DFT (PBEsol) run on cubic ClNaO3 finished: computed min. direct gap = 5.60 eV
r²SCAN+rVV10 run on Cr2NiO4 (space group Fd-3m) finished: computed min. direct gap = 1.15 eV [measured: optical gap = 1.8 eV (spinel, ceramic, 298 K, direct-transition plot, UV-Vis absorption)]
vdW-DF3-opt2 run on CsO3V (space group Pbcm) finished: computed min. direct gap = 3.06 eV
B3LYP run on NiCO3 (space group R-3c) finished: computed min. direct gap = 5.19 eV
BEEF-vdW run on RbSb (space group P2_12_12_1) finished: computed min. direct gap = 0.58 eV [measured: band gap = 0.88 eV]
HSE06+D3 run on ClNa finished: computed min. direct gap = 6.77 eV [measured: band gap = 8.8 eV (single crystal, approximate, from Wannier-Mott exciton series limit)]
AM05 run on In2Li2S6Si (space group Cc) finished: computed min. direct gap = 2.23 eV [measured: band gap = 3.61 eV (powder)]
CAM-B3LYP run on monoclinic HfO2 (space group P21/c), on the r2SCAN structure finished: computed min. direct gap = 8.99 eV [measured: smallest direct gap = 5.61 eV (monoclinic, powder, 300 K, diffuse reflectance)]